Calculated properties

| Formula | Space group | Case | measured | Method | Result |
|---|---|---|---|---|---|
| monoclinic Sr2CaMoO6 | P2_1/c, monoclinic | - | volume 13.79 Å³/atom (diffraction) | PBE | average volume per atom 14.1 Å3/atom |
| orthorhombic Mn2NiBe | Pmma, orthorhombic | NSP calculation | - | r²SCAN+rVV10 | volumetric mass density 7.66 g/cm3; E_coh 3.83 eV per atom; total DOS at the Fermi energy 0.925 per eV per atom |
| tetragonal SrNi2As2 | I4/mmm, tetragonal | - | - | r2SCAN | average volume per atom 18.2 Å3/atom |
| hexagonal ScTiNbB6 | P-6m2, hexagonal | - | - | r2SCAN | magnetization M 0.00 μB/atom |
| monoclinic IrSeBr | P2_1/m, monoclinic | - | - | r²SCAN+D4 | magnetization M 0.00 μB/atom |
| orthorhombic WO(PO4) | Pnma, orthorhombic | - | - | r2SCAN | volumetric mass density 4.96 g/cm3; E_hull (compound itself excluded from the hull) 13 meV atom⁻¹; E_coh 5.95 eV per atom; total DOS at the Fermi energy 0.27 per eV per atom |
| orthorhombic CsAgAu2Te2 | Cccm, orthorhombic | - | - | r²SCAN+rVV10 | average volume per atom 31.3 Å3/atom |
| cubic ScF3 | Fd-3m, cubic | - | - | PET-OMAD | (∂P/∂T)_V at 300 K (MLIP) -0.48 MPa/K |